First-principles data

Task: estimate the Hartree-Fock result for a neutral Ba vacancy defect (site 1 of 2) in tetragonal Ba2F2BrI [P4mm, tetragonal] (supercell of 24 atoms).
Answer: total spin moment per cell 2 Bohr magnetons and maximum local spin moment 1.419 Bohr magnetons

Q: What does DFT-PBEsol give for Ta on the Nb site in tetragonal CaNb2Ir2 [I4/mmm, tetragonal] (substituted fraction x = 1/10)?
A: The near-Fermi-level density of states (DOS, window half-width ≈ 0.4 eV) is 0.524 states/eV per atom.

Q: What does HSE12 give for tetragonal CsAgO [I4/mmm, tetragonal]?
A: The computed largest gap near E_F is 3.133 eV and the computed HOMO-LUMO gap is 3.133 eV.

Q: What does PET-OMAD-S (machine-learned potential) give for Sr substituting for Na in NaHf2N3 [P-3m1] (1 in 4)?
A: The substitutional energy is -1.35 eV.

Task: estimate the DFT-PBEsol result for Hf on the Sr site in orthorhombic Sr2Pt3NiAl4 [C222, orthorhombic] (substituted fraction x = 1/6).
Answer: substitutional energy 0.96 eV

Q: What does HISS give for the (10-10) surface of In3PAs2 [P-3m1] (6.8 Å film)?
A: The computed E_gap is 0.00 eV.
In experiments on bulk In3PAs2 (alloy, F-43m), the band gap is 0.7 eV (0 K, transmission edge and photoluminescence).

Q: What does r²SCAN+rVV10 give for a neutral B vacancy (9-fold site) in Mn5B3 [Fmmm] (32-atom cell)?
A: The near-Fermi-level density of states (DOS, window half-width ≈ 0.4 eV) is 0.501 states/eV per atom, the spin polarisation near the Fermi level is 21.61 %, the total spin moment per cell is 35.65 Bohr magnetons and the maximum local spin moment is 2.463 Bohr magnetons.

Q: What does DFT-r2SCAN give for hexagonal Na3Ba3PBi2 [P-62m, hexagonal]?
A: The computed E_gap is 0.86 eV.